Computed values

MgZr2N in C2/m, #12 | WC | density of states within about 0.2 eV of the Fermi level: 0.732 states/eV per atom | mean Fermi velocity: 2.909 10⁵ m/s
NbRh3 in P63/mmc, #194 | DFT-r2SCAN | density of states within about 0.2 eV of the Fermi level: 0.621 states/eV per atom | shear modulus (Hill average): 139.6 GPa | Young's modulus (Hill average): 358.0 GPa | elastic constant C11: 470.8 GPa | elastic constant C12: 174.8 GPa | elastic constant C13: 162.7 GPa
In4SnC2Te in P-6m2 | TPSS | density of states within about 0.2 eV of the Fermi level: 0.335 states/eV per atom
Ag3Sn2 in C2/m, #12 | DFT-r2SCAN | density of states within about 0.2 eV of the Fermi level: 0.322 states/eV per atom
Fe3Al in Fm-3m, #225, ε_[111] = -3.6%, uniaxial | PBEsol+SOC | density of states within about 0.2 eV of the Fermi level: 0.929 states/eV per atom | largest spin moment on one atom: 2.249 μB | largest orbital moment on one atom, in size: 0.052 μB [experiment: unstrained Fe3Al (Fm-3m): ordered moment 1.5 μB (for Fe)]
CoSe2 in C2/m, at 9 GPa | HISS | density of states within about 0.2 eV of the Fermi level: 0.136 states/eV per atom
Au5In in R32, #155 | DFT-PBEsol | density of states within about 0.2 eV of the Fermi level: 0.302 states/eV per atom
Ag5Pd3 in P2/m, #10, fixed Ag5Cu3 cell | DFT-r2SCAN | density of states within about 0.2 eV of the Fermi level: 0.326 states/eV per atom
Ti2In3 in Fdd2, #43 | DFT-PBEsol | density of states within about 0.2 eV of the Fermi level: 0.633 states/eV per atom
MnTiVO4 in Cm, +1.6% biaxial strain in the (010) plane | DFT-PBEsol (remark: doubtful: the average over energy may be far from the value at the Fermi level itself, and can even change the other way) | density of states within about 0.2 eV of the Fermi level: 0.352 states/eV per atom
VRu3 in Pm-3m, #221 | DFT-PBEsol | density of states within about 0.2 eV of the Fermi level: 1.160 states/eV per atom | mean Fermi velocity: 4.460 10⁵ m/s | shear modulus (Hill average): 152.2 GPa | Young's modulus (Hill average): 392.1 GPa | elastic constant C11: 442.6 GPa | elastic constant C12: 240.4 GPa
ZrNbC2 in P-6m2, #187, at 5 GPa | DFT (LDA) | density of states within about 0.2 eV of the Fermi level: 0.476 states/eV per atom | mean Fermi velocity: 4.695 10⁵ m/s
Cu3Se2 in R32, on the lattice of Pd3Se2 | optB86b-vdW | density of states within about 0.2 eV of the Fermi level: 0.992 states/eV per atom
CoPd in R-3m, #166, at 3 GPa | DFT-PBEsol | density of states within about 0.2 eV of the Fermi level: 1.075 states/eV per atom | mean Fermi velocity: 3.614 10⁵ m/s | spin polarisation near the Fermi level: -73.40 % | largest spin moment on one atom: 1.871 μB | magnetocrystalline anisotropy (positive for an easy axis): 0.144 meV/atom | magnetocrystalline anisotropy per volume (positive for an easy axis): 1.834 MJ/m³ [experiment: CoPd (phase not stated) at ambient pressure: ordered moment 2 μB (for Co, neutron diffraction)]
MgV2B6 in P6/mmm, #191 | SCAN | density of states within about 0.2 eV of the Fermi level: 0.248 states/eV per atom
Pb2SO in Pmma, #51 | WC | density of states within about 0.2 eV of the Fermi level: 0.053 states/eV per atom
Co4Hf2Si3Ge in Amm2, #38 | DFT-PBEsol | density of states within about 0.2 eV of the Fermi level: 0.538 states/eV per atom
IrSi in P21/c, #14, +2.4% (001) biaxial strain, out-of-plane dimension fixed | DFT-PBEsol | density of states within about 0.2 eV of the Fermi level: 0.100 states/eV per atom | energy relative to the unstrained cell: 27.26 meV/atom | mean in-plane stress, positive in tension: 12.47 GPa
Pd2CuSn in P4/mmm, on the lattice of Pd2AgSn | DFT-PBEsol | density of states within about 0.2 eV of the Fermi level: 0.629 states/eV per atom
CrV2NbN4 in C2/m | OFR2 | density of states within about 0.2 eV of the Fermi level: 0.471 states/eV per atom | spin polarisation near the Fermi level: 2.26 % | largest spin moment on one atom: 2.278 μB
Pd2B in P63/mmc, #194 | DFT-HSE06 | density of states within about 0.2 eV of the Fermi level: 0.458 states/eV per atom
Zr4N3 in Cmmm, #65, -2.4% (001) biaxial strain | OFR2 | density of states within about 0.2 eV of the Fermi level: 0.371 states/eV per atom
TaZr2S2Se4 in P3m1, #156 | r²SCAN-L | density of states within about 0.2 eV of the Fermi level: 0.401 states/eV per atom
RbCs5As2 in P3m1, #156 | DFT-PBEsol | density of states within about 0.2 eV of the Fermi level: 0.467 states/eV per atom | shear modulus (Hill average): 3.29 GPa | Young's modulus (Hill average): 8.97 GPa | elastic constant C11: 15.14 GPa | elastic constant C12: 11.87 GPa | elastic constant C13: 4.06 GPa
NiAgBi4 in P4/mmm, #123, fixed NiAgIn4 cell | DFT-r2SCAN | density of states within about 0.2 eV of the Fermi level: 0.319 states/eV per atom
TaRu in Cmcm, #63, fixed TaCu cell | DFT (LDA) | density of states within about 0.2 eV of the Fermi level: 1.037 states/eV per atom
La2FeAlSe6 in Fm-3m, #225 | DFT-PBEsol | density of states within about 0.2 eV of the Fermi level: 0.652 states/eV per atom | spin polarisation near the Fermi level: -67.82 % | largest spin moment on one atom: 2.004 μB
MgSc3Pt2 in P4/mmm | MS2 | density of states within about 0.2 eV of the Fermi level: 0.606 states/eV per atom
LaNiPd3In in R3m, #160 | DFT-PBEsol | density of states within about 0.2 eV of the Fermi level: 0.470 states/eV per atom | shear modulus (Hill average): 36.00 GPa | Young's modulus (Hill average): 99.13 GPa | elastic constant C11: 193.5 GPa | elastic constant C12: 111.8 GPa | elastic constant C13: 92.26 GPa
RuCo2AlC in P4/mmm, #123 | PBEsol+SOC | density of states within about 0.2 eV of the Fermi level: 0.540 states/eV per atom | largest spin moment on one atom: 0.445 μB | largest orbital moment on one atom, in size: 0.005 μB
Sc3HfN4 in Cmmm, #65, ε_[001] = -3%, uniaxial | LAK | density of states within about 0.2 eV of the Fermi level: 0.134 states/eV per atom
HfTi2Al2N5 in R-3m, #166 | AM05+SOC | density of states within about 0.2 eV of the Fermi level: 0.258 states/eV per atom